Calculations on In3GaP2As2 (Cm) (+0.8% biaxial strain in the (010) plane) with WC yield an atomic volume of 26.1 Å³ per atom.
Calculations on Cs3Rb3O2Br2 (Fmmm) with PBE yield a unit-cell parameter a of 11.16 angstrom, a unit cell dimension b of 11.48 angstrom, a c lattice constant of 11.79 angstrom, a theoretical density of 3.721 g cm⁻³ and a mean NN distance of 3.081 angstrom.
Calculations on delafossite copper scandium oxide (R-3m) with AM05 yield a calculated E_gap of 2.32 eV. Experimentally, it has an optical gap of 3.88 eV (3-layer polytype, powder, UV-vis absorption spectra).
With PET-OMat-S (machine-learned potential), we obtain for ZrTa3Si4 (Pm) (+3.6% shear strain between [001] and [010]) an energy relative to the unstrained structure of 9.260 meV per atom and a shear component of the stress tensor of 5.171 GPa.
With PBEsol, we obtain for CaCdC2O6 (R-3) a unit-cell parameter a of 4.987 angstrom, a c lattice constant of 16.49 angstrom, a theoretical density of 3.823 g cm⁻³ and a mean NN distance of 1.500 angstrom.
With HSEsol, we obtain for AgCrS2 (R3m) (+1% biaxial strain in the (0001) plane) a magnetic moment of 0.75 μB/atom.
Calculations on Cs2CuBiF6 (P4/mmm) with PBEsol yield a formation energy of -2.19 eV atom⁻¹.
Calculations on ordered Ba0.5Sr0.5TiO3 (Pm) (+2.25% axial strain in the [010] direction) with rigid-ion Morse (force field) (remark: doubtful) yield an atomic volume of 12.5 Å³ per atom.
Calculations on hcp Ru (P63/mmc) with PBE yield an electronic DOS in a window of about ±0.2 eV centered on the Fermi energy of 0.818 states/eV per atom and a mean carrier speed at the Fermi energy of 6.684 10⁵ m/s.
With PBE, we obtain for C3Si (P-4m2) an atomic volume of 8.1 Å³ per atom.
Calculations on PtNiGe2 (Pmc2_1) with AM05+SOC yield a calculated E_gap of 0.00 eV.
Calculations on NbNiGe2Si2 (C2) (at 5 GPa) with r2SCAN yield an electronic DOS in a window of about ±0.2 eV centered on the Fermi energy of 0.663 states/eV per atom.
With LDA, we obtain for KSn2NF2 (P-6m2) (at a pressure of 2 GPa) a calculated E_gap of 0.28 eV.
Calculations on KCrO2 (potassium chromite) (C2/m) (biaxially strained by +2% in the (100) plane) with PBEsol yield a distance from oxygen to the furthest atom in its first coordination sphere of 2.038 angstrom and a strain perpendicular to the (100) plane of -1.745 %.
With r2SCAN+D3(BJ), we obtain for Cu5ZnP2BiAs (Amm2) an electronic DOS in a window of about ±0.2 eV centered on the Fermi energy of 0.390 states/eV per atom.
With PBEsol, we obtain for ordered ZnSe0.5S0.5 (P-4m2) a compression modulus of 72 GPa.
Calculations on InGaS3 (Cm) (+1.5% (010) biaxial strain, out-of-plane dimension fixed) with LDA yield a hole effective mass (harmonic mean over directions) of 0.977 m₀, an energy relative to the unstrained structure of 4.095 meV per atom and an avg. in-plane stress (+ = tension) of 2.225 GPa.
With MACE-MPA-0+D3(BJ) (machine-learned potential), we obtain for ScGa2N3 (Imm2) (remark: without LO-TO splitting) an ω_max(Γ) of 613 cm^-1.
With PET-OMat-S (machine-learned potential), we obtain for GaAl4BN6 (Cm) an atomic volume of 10.0 Å³ per atom.
Calculations on BaVO2S (Pmm2) with r2SCAN yield a magnetic moment of 0.20 μB/atom.
With r2SCAN+D3(BJ), we obtain for SnC (Fm-3m) (remark: without LO-TO splitting) an ω_max(Γ) of 286 cm^-1.
With PBEsol, we obtain for ordered Ge0.25Si0.75O2 (Immm) (at a pressure of 2 GPa) a calculated min. direct gap of 3.901 eV.
With PBE, we obtain for LiZnB2 (P-6m2) (at a pressure of 6 GPa) an atomic volume of 9.9 Å³ per atom.
Calculations on AlN (F-43m) (+0.75% uniaxial strain along [111]) with PBE+D4 yield a static dielectric constant of 8.4. In experiments on AlN (F-43m), the static permittivity is 8.07 (film, from the ellipsometric dielectric function).
With GFN1-xTB (tight binding), we obtain for GeSi4C (P3m1) (biaxially strained by -2% in the (0001) plane) an atomic volume of 18.1 Å³ per atom.
With r2SCAN+rVV10, we obtain for PtTe (R-3m) (+2% biaxial strain in the (0001) plane) an electronic DOS in a window of about ±0.2 eV centered on the Fermi energy of 0.460 states/eV per atom and a mean carrier speed at the Fermi energy of 8.516 10⁵ m/s.
With PBEsol, we obtain for a 2D sheet of BiP (bismuth monophosphide) a mean NN distance of 2.462 angstrom, a thickness d from the bottommost to the topmost atom of 2.915 angstrom, a unit-cell parameter a of 4.406 angstrom, a unit cell dimension b of 12.22 angstrom and an avg. NN distance at the Bi site (3 neighbors) of 2.869 angstrom.
Calculations on La2Se2HI (Pmm2) with MACE-MPA-0+D3(BJ) (machine-learned potential) yield a formation energy of -1.68 eV atom⁻¹.
With LDA, we obtain for PbZrO3 (lead(II) zirconate) (Amm2) (+1.6% (010) biaxial strain, out-of-plane dimension fixed) a hole effective mass (harmonic mean over directions) of 0.588 m₀, an energy relative to the unstrained structure of 6.846 meV per atom and an avg. in-plane stress (+ = tension) of 4.688 GPa.
With PBE0, we obtain for zinc-blende ZnTe a calculated min. direct gap of 2.728 eV. When it is measured, the band gap is 2.26 eV.
With PBEsol, we obtain for α-elemental tin an atomic volume of 35.0 Å³ per atom. Measurements on Sn (Fd-3m) find a volume of 34.19 Å³/atom (diffraction).
With PBEsol, we obtain for InGaN2 (Cm) (-1.5% uniaxial strain along [001]) a distance from indium to the furthest atom in its first coordination sphere of 2.166 angstrom and a mean ε_trans of 0.445 %.